Computed values

- ScGaN2(010) surface (space group C2/m), 7.7 Å film: HSE12s (remark: doubtful: the cell's symmetry or starting geometry may have kept it from a lower structure) calculated lowest direct bandgap 1.416 eV
- HfPt2S6 (space group R-3): HISS+SOC calculated lowest direct bandgap 2.782 eV, hole effective mass (harmonic mean over directions) 0.914 mₑ
- orthorhombic silicon diarsenide: rVV10 calculated lowest direct bandgap 0.893 eV
- Cd4HgS4Se(100) surface (space group Imm2), 8.3 Å film: optB88-vdW calculated lowest direct bandgap 1.236 eV
- ScTaS4 (space group P2/m), free-standing 2D crystal, 3 layers: HSE06+D3 calculated lowest direct bandgap 0.760 eV
- BaCaCdPAs(100) surface (space group Cmc2_1), 8.7 Å film: HSE12s calculated lowest direct bandgap 1.252 eV
- CuBi3O6(110) surface (space group P2/m), 9.5 Å film: HSEsol calculated lowest direct bandgap 1.342 eV
- NaBC(11-20) surface (space group P6_3/mmc), 4.2 Å film: LDA calculated lowest direct bandgap 0.912 eV
- AsSe2 (space group C2/m), free-standing 2D crystal, 3 layers: r²SCAN+D3(BJ) calculated lowest direct bandgap 1.118 eV
- fluorite calcium fluoride(311) surface, 16.3 Å film: HISS calculated lowest direct bandgap 8.603 eV; vs experiment: bulk CaF2 (Fm-3m): smallest direct gap 12.1 eV (far-UV reflectance)
- CdHg2S3(100) surface (space group Imm2), 6.2 Å film: PBEsol calculated lowest direct bandgap 1.125 eV
- GaAl4P4As(100) surface (space group Imm2), 3.9 Å film: TASK calculated lowest direct bandgap 3.115 eV
- In7GaSe8 (space group Cm), free-standing 2D crystal, 1 layer: HSE12s+SOC calculated lowest direct bandgap 2.420 eV
- SrSiO3 (strontium metasilicate) (space group Pna2_1), (010) slab, 22.5 Å film: optB86b-vdW calculated lowest direct bandgap 3.677 eV
- Rb2HOBr(010) surface (space group P2_1/m), 8.8 Å film: HISS calculated lowest direct bandgap 5.347 eV
- SnGeS2Se2 (space group Cm), free-standing 2D crystal, 1 layer: rev-vdW-DF2 calculated lowest direct bandgap 0.397 eV
- GaAl4P2As3 (space group Imm2), (100) surface, 7.9 Å film: r2SCAN calculated lowest direct bandgap 2.000 eV
- K4NaAt5(11-20) surface (space group R-3m), 10.0 Å film: HSE06 calculated lowest direct bandgap 3.607 eV
- AcHO2 (space group P2_1/m): HSE06 calculated lowest direct bandgap 4.908 eV
- SrLaCuTe3(010) surface (space group P2_1/m), 4.4 Å film: HSE06 calculated lowest direct bandgap 2.853 eV
- ZnSnO3 (space group Pnc2), (010) surface, 7.8 Å film: r2SCAN calculated lowest direct bandgap 1.475 eV; vs experiment: bulk ZnSnO3 (R-3): band gap 3.7 eV (powder, optical absorption)
- CsCNSe(100) surface (space group Pnma), 12.1 Å film: HSE06 calculated lowest direct bandgap 4.747 eV
- RbScTe2(11-20) surface (space group R-3m), 10.6 Å film: HISS calculated lowest direct bandgap 2.107 eV
- Ca2ZrSnS6(010) surface (space group P2_1/c), 14.0 Å film: PBE0@PBE calculated lowest direct bandgap 2.542 eV